First-principles data

Mg2Ta2O7 [C2/m, No. 12] by optB88-vdW -> volume 13.8 Å³/atom
C49 ZrSi2, uniaxial strain ∥ [100]: +2.25% by DFT-PBEsol -> volume 16.5 Å³/atom; vs experiment: unstrained ZrSi2 (Cmcm): volume 16.79 Å³/atom (diffraction)
SrLa2Se2F4 [I4/mmm] by SevenNet-0+D3(BJ) (machine-learned potential) -> volume 18.8 Å³/atom
K2NaNF6 [Fm-3m, No. 225] by DFT (LDA) -> volume 12.2 Å³/atom
In2Ti2O7 [C2/m], +1% biaxial strain in the (001) plane by DFT-r2SCAN -> volume 13.9 Å³/atom
Rb2AgTlF6 [C2/m, No. 12] by DFT-r2SCAN -> volume 18.2 Å³/atom
MgIrZn2O6 [R3, No. 146], at 10 GPa by DFT-r2SCAN -> volume 9.9 Å³/atom
cubic Ba2BiTaO6 by DFT-r2SCAN -> volume 15.9 Å³/atom
C8H8N4O2 [P2_1/c, No. 14], at 1.5 GPa by HSE06+D3 -> volume 8.2 Å³/atom; vs experiment: C8H8N4O2 (P21/c) at ambient pressure: volume 8.95 Å³/atom (100 K, diffraction)
MnFe2Sn [P4/mmm] by DFT-PBEsol -> volume 12.8 Å³/atom
Bi2O3 [R3m] by rVV10 -> volume 19.7 Å³/atom; vs experiment: Bi2O3 (P-421c): volume 16.91 Å³/atom (diffraction)
CoCu4Ti7 [Cmm2, No. 35] by EAM (force field) -> volume 15.2 Å³/atom
SnTe [Pnma, No. 62], +2.4% equibiaxial strain in (100) by rev-vdW-DF2 -> volume 33.4 Å³/atom; vs experiment: unstrained SnTe (Fm-3m): volume 31.11 Å³/atom (diffraction)
Hf3Nb3Ge2Si [P-62m, No. 189] by rSCAN -> volume 18.0 Å³/atom
ZrNbCu2Sn4 [Cm] by DFT-PBEsol -> volume 18.9 Å³/atom
ScPt6Ga [P4/mmm] by r2SCAN+SOC -> volume 15.3 Å³/atom